Calculated properties

ZrGa2-type TiAl2 by PBEsol+DMFT -> computed bandgap energy 0.0 eV
BaIn2O4 (space group #166) by r2SCAN+D4 -> computed bandgap energy 1.4 eV [measured: BaIn2O4 (monoclinic, P21/c): band gap 2.8 eV (powder, diffuse reflectance)]
C4HClN2S2 (space group P21/c), at 0.5 GPa by LAK -> computed bandgap energy 1.8 eV
infinite-layer CaFeO2 (space group #123) by DFT-PBEsol -> computed bandgap energy 0.0 eV
MgYCu2 (space group Fm-3m) by HISS -> computed bandgap energy 0.0 eV
Al7P5As2 (space group I-4m2) by DFT-HSE06 -> computed bandgap energy 2.1 eV
Fe6GaIn (space group #123), same cell size and shape as Fe6GaAl by HSE12s -> computed bandgap energy 0.0 eV
Ba2SrCdTe4 (space group P2/m) by DFT-r2SCAN -> computed bandgap energy 1.3 eV
SnGe5Se5Te (space group #10), under an applied pressure of 3 GPa by TPSS -> computed bandgap energy 0.0 eV
CuPS3 (space group #1) by DFT-PBEsol -> computed bandgap energy 0.6 eV [measured: CuPS3 (P42/mnm): band gap 2.2 eV (298 K, UV-vis diffuse reflectance)]
Mg2GeSe4 (space group #227) by DFT-HSE06 -> computed bandgap energy 0.2 eV [measured: Mg2GeSe4 (orthorhombic, Pnma): band gap 2.02 eV (single crystal)]
Cs2ZrI6 (space group Fm-3m) by LDA+U -> computed bandgap energy 1.6 eV
Sb6MoO12 (space group #148) by DFT (LDA) -> computed bandgap energy 2.1 eV
Ta9Ir (space group C2/m), -1% uniaxial strain along [010] by DFT-r2SCAN -> computed bandgap energy 0.0 eV
Y2Ir6Al3B (space group P-6m2) by DFT-HSE06 -> computed bandgap energy 0.0 eV
InAl2BN4 (space group #10) by MS0 -> computed bandgap energy 1.4 eV
C8H7NO2 (space group #4) by GW (G0W0 from r2SCAN) -> computed bandgap energy 4.6 eV
2H-cadmium diiodide (space group #164) by DFT (LDA) -> computed bandgap energy 2.2 eV [measured: band gap 3.48 eV (an indirect gap, at 77 K, by optical absorption, on a single crystal)]
VSn4S6Se4 (space group #156) by r2SCAN+D3(BJ) -> computed bandgap energy 0.0 eV
NaBaTiBiO6 (space group #216), same cell size and shape as NaSrTiBiO6 by DD-r2SCANH -> computed bandgap energy 3.0 eV
C5H3Cl2HgI2P (space group C2/c) by r2SCAN+D3(BJ)+SOC -> computed bandgap energy 2.1 eV
AgCdHgBSe4 (space group #82), uniaxial strain ε = +1% along [100] by evGW0@r2SCAN -> computed bandgap energy 0.7 eV
Fe4IrCuGe2 (space group #115) by DFT-HSE06 -> computed bandgap energy 0.0 eV
MgPb3Sn2Se6 (space group #156), uniaxial strain ε = +2% along [11-20] by SCAN -> computed bandgap energy 0.2 eV